{"formula": "CaCu2O4", "sg": "I41/a", "xc": "HSE12", "theoretical widest band gap in the vicinity of the Fermi level [eV]": 2.580, "theoretical E_LUMO − E_HOMO [eV]": 2.580}
{"formula": "lead zirconate titanate 50/50", "sg": "Cm", "case": "neutral Zr vacancy defect (VZr), supercell of 40 atoms", "xc": "DFT-HSE06", "theoretical widest band gap in the vicinity of the Fermi level [eV]": 1.928, "theoretical E_LUMO − E_HOMO [eV]": 1.928}
{"formula": "BaSiSe3", "sg": "C2/m", "case": "Al incorporated on the Si sublattice (AlSi), 1 out of 8", "xc": "DFT-HSE06", "remark": "doubtful: the run may have ended in a false, metastable or unconverged electronic or spin state", "theoretical widest band gap in the vicinity of the Fermi level [eV]": 2.894}
{"formula": "cubic dimagnesium germanide", "case": "Sn incorporated on the Mg sublattice (SnMg), 1 out of 32", "xc": "DD-r2SCANH", "theoretical widest band gap in the vicinity of the Fermi level [eV]": 0.252, "theoretical E_LUMO − E_HOMO [eV]": 0.252, "lab value": "undoped Mg2Ge (cubic, Fm-3m): band gap 0.55 eV"}
{"formula": "fergusonite LuNbO4", "sg": "C2/c", "case": "In substituting for Nb, 1 in 4", "xc": "DFT-HSE06", "theoretical widest band gap in the vicinity of the Fermi level [eV]": 3.554, "theoretical E_LUMO − E_HOMO [eV]": 1.347, "total magnetic moment per cell [μ_B]": 2, "largest on-site spin moment [μ_B]": 0.578}
{"formula": "Ga4Al4Te3Se5", "sg": "P3m1", "xc": "r2SCAN+D3(BJ)", "theoretical widest band gap in the vicinity of the Fermi level [eV]": 0.938, "theoretical E_LUMO − E_HOMO [eV]": 0.938}
{"formula": "β-magnesium molybdate", "sg": "C2/m", "case": "Ga incorporated on the Mg sublattice (GaMg) (site 2 of 2), doped with 12.5% gallium", "xc": "DFT (LDA)", "theoretical widest band gap in the vicinity of the Fermi level [eV]": 3.270, "theoretical E_LUMO − E_HOMO [eV]": 0.051, "lab value": "MgMoO4 (C2/m): optical gap 4.97 eV (the energy at which the edge's Urbach tails converge, from 100 to 500 K, by optical absorption, on a single crystal)"}
{"formula": "K3Ta2NbO9", "sg": "Cmmm", "case": "V substituting for Nb, 1 in 4", "xc": "MN12-SX", "theoretical widest band gap in the vicinity of the Fermi level [eV]": 2.812, "theoretical E_LUMO − E_HOMO [eV]": 2.812}
{"formula": "Nb4Rh5As5", "sg": "I-4", "case": "Sb incorporated on the As sublattice (SbAs) (8-fold site), 1 out of 15", "xc": "DFT-r2SCAN", "theoretical widest band gap in the vicinity of the Fermi level [eV]": 0.973, "theoretical E_LUMO − E_HOMO [eV]": 0.973}
{"formula": "LaAuS2", "sg": "Pc", "case": "Se incorporated on the S sublattice (SeS) (next to 2 Au), 1 out of 16", "xc": "DFT-HSE06", "theoretical widest band gap in the vicinity of the Fermi level [eV]": 2.619, "theoretical E_LUMO − E_HOMO [eV]": 2.619}
{"formula": "SrLa2SnO6", "sg": "R-3", "xc": "PBEsol+D3", "theoretical widest band gap in the vicinity of the Fermi level [eV]": 3.647, "theoretical E_LUMO − E_HOMO [eV]": 3.647}
{"formula": "PdGeS2Se", "sg": "C2/m", "case": "O incorporated on the S sublattice (OS) (2-fold site), 1 out of 12", "xc": "DD-r2SCANH", "theoretical widest band gap in the vicinity of the Fermi level [eV]": 2.113, "theoretical E_LUMO − E_HOMO [eV]": 2.113}
{"formula": "MgCd2STe2", "sg": "P3m1", "case": "vanadium incorporated on the Cd sublattice (next to 3 S and 1 Te), 1 out of 8", "xc": "r2SCAN+D3(BJ)", "remark": "doubtful: the cell's symmetry or starting geometry may have kept it from a lower structure", "theoretical widest band gap in the vicinity of the Fermi level [eV]": 0.776, "theoretical E_LUMO − E_HOMO [eV]": 0.000}
{"formula": "CaCuW2O8", "sg": "P-1", "case": "neutral H interstitial, 36-atom cell", "xc": "DFT-PBEsol", "theoretical widest band gap in the vicinity of the Fermi level [eV]": 1.142, "theoretical E_LUMO − E_HOMO [eV]": 0.000}
{"formula": "InGa2AlAs4", "sg": "Pmm2", "case": "Si incorporated on the Ga sublattice (SiGa) (site 1 of 2), 1 out of 8", "xc": "DFT-HSE06", "theoretical widest band gap in the vicinity of the Fermi level [eV]": 1.062, "theoretical E_LUMO − E_HOMO [eV]": 0.000}
{"formula": "silicon dioxide", "sg": "Ibam", "case": "Cu incorporated on the Si sublattice (CuSi) (site 1 of 2), 1 out of 12", "xc": "DD-r2SCANH", "remark": "doubtful", "theoretical widest band gap in the vicinity of the Fermi level [eV]": 3.985, "lab value": "undoped SiO2 (phase not stated): band gap 9.0 eV (indirect)"}
{"formula": "Mg2ZnSb2", "sg": "P3m1", "xc": "HSEsol", "remark": "doubtful: the step to a band edge, which was taken from another method's bands, may not hold here", "theoretical widest band gap in the vicinity of the Fermi level [eV]": 0.231, "theoretical E_LUMO − E_HOMO [eV]": 0.231}
{"formula": "CoMnO3", "sg": "R-3", "case": "vanadium incorporated on the Mn sublattice, 1 out of 8", "xc": "r2SCANh", "remark": "doubtful", "theoretical widest band gap in the vicinity of the Fermi level [eV]": 1.552}
{"formula": "Mg2Zn3S2Te3", "sg": "Cm", "case": "neutral Te vacancy defect (VTe) (site 2 of 3), supercell of 30 atoms", "xc": "DFT-PBEsol", "theoretical widest band gap in the vicinity of the Fermi level [eV]": 0.425, "theoretical E_LUMO − E_HOMO [eV]": 0.425}
{"formula": "Ga2B3N5", "sg": "Cm", "case": "Sn incorporated on the Ga sublattice (SnGa) (site 1 of 2), 1 out of 6", "xc": "DFT-HSE06", "theoretical widest band gap in the vicinity of the Fermi level [eV]": 3.052, "theoretical E_LUMO − E_HOMO [eV]": 0.000}
{"formula": "Ba4HfO6", "sg": "R-3c", "xc": "DFT (LDA)", "theoretical widest band gap in the vicinity of the Fermi level [eV]": 2.989, "theoretical E_LUMO − E_HOMO [eV]": 2.989}
{"formula": "Al3PAs2", "sg": "I-4m2", "case": "neutral P interstitial, 30-atom cell", "xc": "DD-RSH-CAM", "remark": "doubtful: the moment doesn't fit the electron count, so bands are partly filled on this k-mesh", "theoretical widest band gap in the vicinity of the Fermi level [eV]": 0.882, "theoretical E_LUMO − E_HOMO [eV]": 0.000, "total magnetic moment per cell [μ_B]": 0.501, "largest on-site spin moment [μ_B]": 0.109}
{"formula": "PbCd5S2Se4", "sg": "Cm", "case": "neutral Cd vacancy defect (VCd) (site 5 of 5), supercell of 36 atoms", "xc": "DFT-r2SCAN", "theoretical widest band gap in the vicinity of the Fermi level [eV]": 0.862, "theoretical E_LUMO − E_HOMO [eV]": 0.314}
{"formula": "zinc titanium nitride", "sg": "Pna21", "case": "vanadium incorporated on the Ti sublattice, 1 out of 8", "xc": "vdW-DF-cx", "theoretical widest band gap in the vicinity of the Fermi level [eV]": 2.058, "theoretical E_LUMO − E_HOMO [eV]": 0.000}
{"formula": "SrY2Te4", "sg": "P2/m", "case": "neutral Sr vacancy, 28-atom cell", "xc": "DFT-r2SCAN", "theoretical widest band gap in the vicinity of the Fermi level [eV]": 1.339, "theoretical E_LUMO − E_HOMO [eV]": 0.000}
{"formula": "BaCdP2O7", "sg": "P-1", "case": "S substituting for O (site 2 of 7), 1 in 28", "xc": "DFT-PBEsol", "remark": "doubtful: the cell isn't fully relaxed", "theoretical widest band gap in the vicinity of the Fermi level [eV]": 3.510, "theoretical E_LUMO − E_HOMO [eV]": 3.510}
{"formula": "Ga5Al3Sb8", "sg": "Amm2", "case": "B incorporated on the Al sublattice (BAl) (site 2 of 2), 1 out of 6", "xc": "vdW-DF-cx", "theoretical widest band gap in the vicinity of the Fermi level [eV]": 0.294, "theoretical E_LUMO − E_HOMO [eV]": 0.294}
{"formula": "In4Al3P6As", "sg": "R3m", "xc": "DFT-HSE06", "theoretical widest band gap in the vicinity of the Fermi level [eV]": 1.849, "theoretical E_LUMO − E_HOMO [eV]": 1.849}
{"formula": "iron trifluoride", "sg": "I41/amd", "case": "Ru incorporated on the Fe sublattice (RuFe), 1 out of 8", "xc": "DFT-HSE06", "remark": "doubtful", "theoretical widest band gap in the vicinity of the Fermi level [eV]": 2.060}
{"formula": "Cd3ZnS3Se", "sg": "Amm2", "case": "In incorporated on the Cd sublattice (InCd) (next to 2 S and 2 Se), 1 out of 12", "xc": "DFT (LDA)", "theoretical widest band gap in the vicinity of the Fermi level [eV]": 0.701, "theoretical E_LUMO − E_HOMO [eV]": 0.000}
{"formula": "B20 ruthenium monosilicide", "xc": "HSEsol", "theoretical widest band gap in the vicinity of the Fermi level [eV]": 0.754, "theoretical E_LUMO − E_HOMO [eV]": 0.754, "lab value": "band gap 0.26 eV (electrical transport)"}
{"formula": "In2Al2As3Sb", "sg": "Pmm2", "xc": "HSEsol", "theoretical widest band gap in the vicinity of the Fermi level [eV]": 0.920, "theoretical E_LUMO − E_HOMO [eV]": 0.920}